rev-vdW-DF2 gives CoNi2Cl5Br (Cm) a largest on-site spin moment of 2.458 Bohr magnetons and a Ni3Cl5Br–Co3Cl5Br mixing energy (Cm endmembers as reference) of 3.323 meV atom⁻¹.
DFT-HSE06 gives a sheet of TiGaCl6 (R3) (1 layer) a largest on-site spin moment of 0.808 Bohr magnetons.
DFT-PBEsol gives the (010) surface of orthorhombic Fe3CoPdNi (Amm2, orthorhombic) (5.5 Å film) a largest on-site spin moment of 3.029 Bohr magnetons.
In the lab, MgCr2O4 (I41/amd) shows an ordered moment of 1.94 μB (for Cr, neutron diffraction). TPSS predicts that MgCr2O4 (I41/amd) has a largest on-site spin moment of 2.733 Bohr magnetons.